[r2SCAN+rVV10] C2 Cl6 S7 (space group P1̄): volume = 25 Å³ per atom; vs experimental value: volume = 25.15 Å³/atom (diffraction)
[DFT-r2SCAN] Ge3 In1 La2 Pd4 (space group P4̄m2): volume = 20 Å³ per atom
[DFT-r2SCAN] Ca3 Ge5 Zn6 (space group Pmmn): volume = 19 Å³ per atom
[DFT-r2SCAN] Au2 I1 Rb3 (space group I4/mmm): volume = 45 Å³ per atom
[DFT-r2SCAN] Gd3 Hg2 Mg3 Zn1 (space group P6̄2m): volume = 24 Å³ per atom
[DFT-r2SCAN] Li4 O8 P2 Zn1 (space group P2₁/c): volume = 11 Å³ per atom
[r2SCAN+rVV10] Ge1 In2 S1 (space group I4̄2d): volume = 27 Å³ per atom
[DFT-r2SCAN] O4 Se1 Tl1 (space group R32): volume = 16 Å³ per atom